Simulation summary

According to transition-state theory on optB88-vdW//r2SCAN+rVV10, the reaction [C4H7O]* + Ru(tmm)(CO)3 → [C4H7O]Ru(tmm)(CO)2* + CO (Ru(tmm)(CO)3 = tricarbonyl(trimethylenemethane)ruthenium) at a full inhibitor layer of butanal (bound by butanal → C4H7O* + ½ H2; 5.6 per nm²), less one molecule per cell, on clean TiN(100) (surface cell area 1.78 nm², p = 10 Pa) (remark: not checked against measurements; from a constrained structure, not a true saddle; with estimated vibrations) has a common logarithm of the net per-site reaction rate in s⁻¹ at 150 °C, competition from other reactions ignored of -21.6, a common logarithm of the net per-site reaction rate in s⁻¹ at 250 °C, competition from other reactions ignored of -18.0 and a common logarithm of the net per-site reaction rate in s⁻¹ at 350 °C, competition from other reactions ignored of -15.4.

According to r2SCAN+rVV10, the etch step (*O)3SiF + H2S(g) → (*O)2SiF(SH) + *OH (H2S breaking the Si-O back bond) on noncrystalline SiO2 surface with 4.1 OH per 100 Å² (Si site with initial bond lengths Si-F 1.58 Å and Si-O 1.60, 1.61, 1.63 Å, breaking the 1.63 Å bond, 1.45 nm² cell) (remark: one patch of a glass that a learned potential made; one site of one small amorphous model; the reference surface relaxed to a lower form; the surface is metastable, as it has a lower form) has a Δμ⊥ per cell (initial surface → adsorbed products, outward positive) of 0.50 e Å.

At the vdW-DF2 level, ZnEt2 adsorbed on bare Ir(111) (coverage 0.98 per nm², reacted: split into ZnC2H5 (on Ir) and C2H5 (on Ir), 1 Zn-C bond opened) (remark: the same calculation in r2SCAN+rVV10 missed its lab check) shows an adsorption energy of the reacted state relative to the gas-phase molecule (negative if exothermic) of -1.88 eV.

At the DFT-r2SCAN level, a Zn atom (bonded to 4 O; 2.99 Å from the defect) at interstitial H (charge -1; as H on metal; nearest metals Zn at 1.5 Å, Ga at 2.5 Å, Ga at 2.7 Å, In at 2.9 Å and Ga at 3.0 Å) in amorphous InGaZnO4 generated with a cooling rate of 3 K/ps (remark: not checked against measurements; a learned potential made the glass; usually not the lowest form at this charge; includes a lasting rearrangement of the glass; without the cell's charged background, about 0.2 eV higher per unit of positive charge; with the core hole its sign may differ) shows a ΔEB(Zn 1s, initial state) with respect to the pristine-film Zn average of -0.01 eV and a Zn 1s binding energy shift without final-state effects, relative to the same atom in the absence of the defect of -0.26 eV.

At the optB88-vdW//rev-vdW-DF2 level, CH2CNH* → CH2CN* + H* on the Si-terminated NiSi2(111) surface (remark: not checked against measurements) shows a ΔE of reaction with adsorbates at infinite separation of 0.31 eV.

At the DFT-r2SCAN level, TiSi2 [Fddd] (lattice parameters a < b < c) shows a unit cell dimension a of 4.779 Å, a lattice parameter b of 8.227 Å and a c-axis lattice parameter of 8.523 Å. When it is measured, a = 4.8, b = 8.27, c = 8.55 Å (quoted from Rosenkranz and Frommeyer, on the paper's own axes).

At the r2SCAN+rVV10 level, one Xe atom in porous low-k organosilicate glass (SiCOH) with two methyl groups per three Si atoms (simulated as Si27C18O45H54) (at rest in the lowest-energy site of one cell, centered 2.48 Å from the nearest atom of the pristine glass, shortest contact Xe–H 3.18 Å) (remark: the glass is a bond-switching model) shows a highest harmonic frequency of the guest (host atoms fixed) of 40 cm-1, a 2nd highest harmonic frequency from the guest-only partial Hessian of 30 cm-1 and a 3rd highest guest harmonic frequency in the frozen-host approximation of 30 cm-1.

At the PBEsol on r2SCAN geometries level, slip by 1/3[1-100] on (0001) in BeO [P63mc] (in the glide set, under 3% tensile strain along the plane's normal, counting the work against that constant stress) (remark: not checked against measurements) shows a γus (normal relaxation only) of 1577 mJ/m² and a generalised stacking fault energy at complete slip, with relaxation restricted to the normal direction of 58.3 mJ/m².

At the rev-vdW-DF2//r2SCAN+rVV10 level, the reaction Si(nBu)(OH)3 → Si(nBu)(OH)2* + OH* (Si(nBu)(OH)3 = butyltrihydroxysilane) on W(110) (clean surface) (1.13 nm² surface unit cell) (remark: not checked against measurements) shows a ΔE, separated reactants → adsorbed products, annealed surface of -2.38 eV.

At the rev-vdW-DF2 level, Mn adatom on a free-standing 1H-TaS2 monolayer containing a single top-layer S vacancy (adatom site after deposition from below) (remark: the same calculation in r2SCAN+rVV10 missed its lab check) shows a signed height from the midplane of the layer, positive above of -2.03 Å.

At the DFT-r2SCAN level, Ge solute at the Σ7(21-30)[0001] STGB in hcp Ru (X_Ru substitutional at the GB, distance to GB plane 2.3 Å, one X atom per 0.61 nm²) (remark: this method missed its lab check) shows a dopant or impurity segregation energy, bulk Ru substitutional site as zero (negative if trapped) of -0.55 eV.

According to LC-ωPBE-D3(BJ)/SMD//B3LYP-D4 with no outer waters, the aqueous conversion of [ScF(OH)(H2O)4]⁺ (octahedral, singlet) to [ScF(OH)(H2O)5]⁺ (pentagonal bipyramidal, singlet) (stoichiometry completed with H₂O(l)) (remark: not checked against measurements) has a ΔG° at 25 °C of 26.5 kJ/mol.

At the r2SCAN-D4//PBE0-D3(BJ) level, the gas-phase reaction Sc(nPr)3 → ScH(nPr)2 + propene (remark: not checked against measurements; the saddle lies below the separated products) shows a single-step enthalpy barrier at 298 K of 71.2 kJ/mol.

At the r2SCAN + transition-state theory with r2SCAN vibrations level, Zr2Si [I4/mcm] (0.2 at% Zr above stoichiometry) (remark: this method missed its lab check on diffusion in compounds; a lower path may exist) shows an Ea(Zr, ⊥ c, 300 °C) for net transport, non-tracer of 5.41 eV, a base-10 logarithm of the in-plane (basal) diffusion coefficient of Zr for net transport rather than tracer motion, in cm²/s, at 100 °C of -73.8, a base-10 logarithm of the in-plane (basal) diffusion coefficient of Zr for net transport rather than tracer motion, in cm²/s, at 300 °C of -48.7, a base-10 logarithm of the in-plane (basal) diffusion coefficient of Zr for net transport rather than tracer motion, in cm²/s, at 400 °C of -41.6, a pre-exponential factor of the net-transport (non-tracer) diffusion coefficient of Zr in the basal plane of 0.07 cm²/s and a ΔV* for Zr diffusion ⊥ c (net transport, not tracer) of 0.46 atomic volumes.

According to HSE06 on r2SCAN geometries, an O atom (bonded to 1 In, 1 Ga and 1 Zn; 2.55 Å from the defect) at an O vacancy (charge 0; the missing O was bonded to 1 In, 2 Ga and 1 Zn; nearest metals Ga at 1.5 Å, In at 1.9 Å, Zn at 2.0 Å, Ga at 2.4 Å and In at 3.2 Å) in amorphous oxide with a metal composition of In:Ga:Zn = 2:1:3 (remark: such values missed their lab check; a learned potential made the glass; the sign means little, as η is near 1) has a ¹⁷O QCC (C_Q) of 4.55 MHz.

At the DFT-HSE06 level, Cl on Se's site in free-standing monolayer 1T-HfSe2 (remark: a carrier spreads over the cell; such sites, shapes and spins missed their lab check) shows a net magnetic moment from spin at q = 0 of 1 Bohr magnetons, a minimum Cl–Hf distance for defect charge 0 of 2.73 Å and a Bader net charge on chlorine in charge state 0 of -0.75 e.

According to ωB97M-V//ωB97X-D3(BJ), the gas-phase dissociation SiI(OMe)⁻ → SiI⁻ + OCH3 (remark: not checked against measurements) has a dissociation energy at 0 K of 4.02 eV.

According to r2SCAN+rVV10, polar orthorhombic (Pca21) HfO2 with In on 12.5% of the cation sites and Ta on 12.5% of the cation sites (stress-free, one quasi-random Hf24In4Ta4O64 cell, uniform polarization reversal with the polar and spacer layers swapping roles) (remark: not checked against measurements) has a ferroelectric switching barrier of 58.2 meV per formula unit, an energy offset of the reversed-polarization state from the starting state, without dopant migration of -0.4 meV per formula unit and a c-axis spontaneous polarization, half the polarization change on switching of 53.6 μC cm⁻².

According to HISS, a Sr–H defect pair (Sr_{Hf}–H_{i}) in baddeleyite-type HfO2 (total magnetic moment 1 μB for q = -2 and 0 μB for q = -3) (remark: one charge is never the lowest (negative U); the pair isn't bound at some charges; the host also self-traps holes; such values missed their lab check) has a vertical PL energy, valence band hole captured by the defect at q = -3 of 1.56 eV and a vertical optical ionization energy, hole to the valence band, initial charge state -2 of 5.76 eV.

At the PBEsol on HSE06 geometries level, Al on Si's site next to C on N's site in β-Si3N4 [P63/m] (charge +1, spin 1/2, on the N site with 3 Si at a mean 1.73 Å, about C1 symmetry, nucleus: Si with 4 N at 1.67 to 1.96 Å, 2.86 Å from the atom with the most spin) (remark: the isotropic part lacks core polarization) shows an isotropic ²⁹Si hyperfine parameter A_iso of -28.9 MHz and an anisotropic ²⁹Si hyperfine constant b (A∥ = a + 2b) of -3.56 MHz.

At the detailed balance with unit sticking on optB88-vdW//rev-vdW-DF2 level, Al(CH3CH(CH2)CH3)Br2 adsorbed on Al-terminated Al3Ti(110) (remark: the same calculation in rev-vdW-DF2 missed its lab check on binding energies) shows a log10 of the rate constant for desorption in s⁻¹ at 200 °C of -2.9, a log10 of the rate constant for desorption in s⁻¹ at 300 °C of 0.7 and a log10 of the rate constant for desorption in s⁻¹ at 400 °C of 3.2.

According to ωB97M-V//ωB97X-D3(BJ), the gas-phase dissociative electron attachment e⁻ + Rh(hfac) → Rh + hfac⁻ (hfac: hexafluoroacetylacetonato) (remark: not checked against measurements; a ground state's spin is unsure; an atom's spin-orbit lowering may be too small) has a thermochemical onset at 0 K of -0.15 eV.

According to DFT-HSE06, O_i in a-In-Ga-Zn-O (In:Ga:Zn = 2:1:1) (at a site where it rests at charge 0 as a peroxide ion, with O bonded to In at 2.25 Å, In at 2.27 Å, In at 2.28 Å, and O bonded to In at 2.15 Å, In at 2.59 Å, Fermi level at the conduction band minimum, against ½O2) (remark: a learned potential made the glass; not checked against measurements, and a related check on crystals missed; a single hole may be bound too weakly; one site in one model; a lower form of another sort isn't counted) has a formation energy in charge state -1 of 0.13 eV.

According to DFT-PBEsol, NaCl-type MgO with 2 Be substituted for Mg per 16 formula units (one quasi-random supercell, film orientation: (001), biaxial strain: +1%, space group: P1, pseudocubic axes: a ≤ b) (remark: not checked against measurements) has a unit-cell dimension a of 4.226 Å, a lattice parameter b of 4.241 Å, a c-axis lattice constant of 4.158 Å, a Vf.u. of 18.63 Å3 and a largest departure of a unit-cell angle from 90° of 0.6 degrees.